DFT results

We ran PBEsol on KScTi2O6 (I-42m) (remark: without LO-TO splitting) and found that its highest Γ-point phonon frequency is 792 1/cm.
When monoclinic ZrTiO4 (P2/c) (biaxial ε_∥ = +1%, (010) plane) is calculated with HSE06, the calculated minimum direct band gap is 4.482 eV. Measurements on unstrained ZrTiO4 (alloy, Pbcn) find a band gap of 3.65 eV (diffuse reflectance at room temperature).
We ran PBEsol on rhombohedral GaP (R-3m) (biaxial ε_∥ = +1%, (11-20) plane) (remark: doubtful) and found that its low-frequency dielectric constant is 14.1. Experiment gives unstrained GaP (zincblende, F-43m) a static permittivity of 11.1 (298 K).
When monoclinic MgCd2HgTe4 (Pm) is calculated with PBEsol, the shortest Hg–neighbor distance in the first coordination shell is 2.819 Å and the maximum distance from Hg to its first-shell neighbors is 2.828 Å.